First-principles data

* B2 caesium iodide: SCAN (remark: without LO-TO splitting) highest Γ-point phonon frequency 59 cm-1; vs measured: highest zone-centre phonon 63.71 cm⁻¹ (measured phonon dispersion)
* Ti3AlC2 in P63/mmc: PBEsol, harmonic, on the crystal relaxed again in that (remark: without LO-TO splitting) highest Γ-point phonon frequency 673 cm-1; vs measured: highest zone-centre phonon 663 cm⁻¹ (by Raman scattering)
* Ca12Al14O33 in I-4: r2SCAN (remark: without LO-TO splitting) highest Γ-point phonon frequency 933 cm-1
* SrFe2As2 (strontium iron arsenide) in #139: PBE (remark: without LO-TO splitting) highest Γ-point phonon frequency 278 cm-1; vs measured: highest zone-centre phonon 264 cm⁻¹ (tetragonal ThCr2Si2 type, 300 K, polarized Raman scattering)